Simulation summary

crystal & symmetry & system & functional & remark & theoretical bandgap energy [eV] & experiment \\
\hline
CuZr$_4$Mg & P4/mmm & - & HSE06 & - & 0.00 & - \\
Pt$_2$MnZr (100) & I$\bar{4}$m2 & film thickness 7.8 Å & vdW-DF-C09 & - & 0.00 & - \\
Ga$_2$Te$_5$ & C2/m & 2D sheet, 2-layer slab & HSE06+D3 & - & 1.26 & Ga2Te5 (I4/m): smallest direct gap 1.36 eV (film, optical absorption corrected for scattering) \\
InCuMg$_2$S$_4$ (100) & I$\bar{4}$2m & film thickness 8.4 Å & HSE06 & - & 2.34 & - \\
Ga$_5$InNP$_4$As & R3 & - & HSE06 & - & 0.99 & - \\
CdZnS2 & P-4m2 & (100) surface, 9.8 Å film & PBEsol & - & 1.78 & - \\
ZnTlCl$_3$ (001) & C2/m & film thickness 14.6 Å & HSE06 & doubtful: the cell may not be fully relaxed & 5.27 & - \\
Al$_2$Ir$_2$La (100) & P4/nmm & film thickness 10.7 Å & HSE06 & - & 0.00 & - \\
Ni$_6$Pt$_2$Fe & C2/m & - & optPBE-vdW & - & 0.00 & - \\
Ba3Lu4O9 & R32 & - & DD-r2SCANH & - & 5.62 & Ba3Lu4O9 (R3): band gap 5.64 eV (powder, diffuse reflectance) \\
ordered Cd$_{0.2}$Zn$_{0.8}$S$_{0.4}$Te$_{0.6}$ (11$\bar{2}$0) & R3m & film thickness 8.3 Å & HISS+SOC & - & 2.78 & - \\
NbTe$_2$ & P6$_3$/mmc & 2D sheet, 1 layer thick & PBEsol+DMFT & - & 0.00 & bulk NbTe2 (C2/m): band gap 0 eV (a metal, no gap) \\
CuNi$_3$ (11$\bar{2}$0) & R$\bar{3}$m & film thickness 4.9 Å & HSE06 & - & 0.00 & - \\
WNbTaSi$_6$ & Fmm2 & - & BEEF-vdW & - & 0.00 & - \\
Bi$_3$AsTe$_3$ (010) & P2$_1$/m & film thickness 6.5 Å & r2SCAN & - & 0.00 & - \\
KCuO2 & Cmcm & (100) surface, 11.2 Å film & HSEsol & - & 2.27 & - \\
RuMoWV & F$\bar{4}$3m & - & LDA & - & 0.00 & - \\
LuBiO3 & R3c & (11-20) surface, 5.9 Å film & r2SCAN+D4 & - & 3.62 & - \\
ordered Sn$_{0.5}$Si$_{0.5}$ & Cm & - & optB88-vdW & - & 0.00 & - \\
Pt$_6$NbTa$_2$W$_3$ & C2/m & - & v2-sregTM & - & 0.00 & - \\
scheelite-type BiLiF$_4$ (101) & - & film thickness 4.8 Å & HSE03 & - & 6.31 & - \\
CoTi$_4$ & I4/m & - & HISS & - & 0.00 & - \\
Zn3In & Cmcm & (110) surface, 9.7 Å film & HSE06 & - & 0.00 & - \\
AgAuYMg & F$\bar{4}$3m & - & HSE06 & - & 0.00 & - \\